Calculated properties

HSE06 hybrid DFT gives FrAuSe (Cmcm) (on the lattice of FrAuS) a calculated smallest direct gap of 2.183 eV.
As measured, unstrained ZrSe3 (monoclinic quasi-1D ZrSe3, P21/m) has a highest zone-centre phonon of 302 cm⁻¹ (300 K, Raman scattering). rVV10 predicts that zirconium triselenide (ZrSe₃) (P2₁/m) (+3% biaxial strain in the (001) plane, other dimensions held) (remark: without LO-TO splitting) has a highest zone-center phonon frequency of 276 cm⁻¹.
r2SCAN+SOC gives HfGe (Cmcm) (remark: doubtful) a mean Fermi velocity of 4.115 10⁵ m/s.
MS1 predicts that ordered Mg₀.₂₅Zn₀.₇₅S (P3m1) has a volume of 20.6 Å³ per atom.
LDA+SOC gives VRuIr₂O₈ (Immm) a net magnetic moment of 0.05 μB per atom.
r2SCAN+D3(BJ) predicts that Sc₆Se₃Te₂O (C2/m) has a formation energy of -1.78 eV per atom.
DFT-LDA predicts that Sc₄GaAl₃N₈ (R3m) (on the lattice of Sc4InAl3N8) has a calculated smallest direct gap of 0.982 eV.
Experiment gives LaRhSi3 (I4mm) a band gap of 0 eV (tI10 (BaNiSn3 type), a metal, no gap). r2SCAN+rVV10+SOC predicts that LaRhSi₃ (I4mm) has a calculated band gap of 0.00 eV.
HSE06 hybrid DFT gives MgHgS2 (I41/amd) (on the lattice of MgCdS2) a calculated band gap of 0.00 eV.
DFT (PBEsol) gives Zr₃V₃C₂N₄ (P3m1) a bulk modulus of 280 GPa.
DFT (PBEsol) predicts that Hf₂N₂S (P3̄m1) (at 6 GPa) has a volume of 13.5 Å³ per atom.
r2SCAN meta-GGA gives YScZn₂ (P4/mmm) a density of 5.363 g/cm³, a mean distance to the nearest neighbour of 2.931 Å, a lattice constant a of 3.449 Å, a lattice constant c of 6.890 Å and a mean distance from the Zn site to its 13 nearest neighbours of 3.135 Å.